Simulation summary

Q: What does HSE06+D3(BJ) give for C16H8N2 (space group P-1)?
A: The V/N is 10.2 A^3/atom.
Experimentally, it has a volume of 10.38 Å³/atom (103 K, diffraction).

Q: What does r²SCAN give for Cd4RbP2As (space group R-3m)?
A: The V/N is 26.1 A^3/atom.

Task: estimate the r²SCAN result for YAuZn4 (space group F-43m).
Answer: D(E) averaged from about 0.2 eV below to about 0.2 eV above EF 0.487 states/eV per atom

Q: What does MACE-MPA-0 (machine-learned potential) give for Ni9FeTi2 (space group P4/mmm)?
A: The incompressibility is 202 GPa.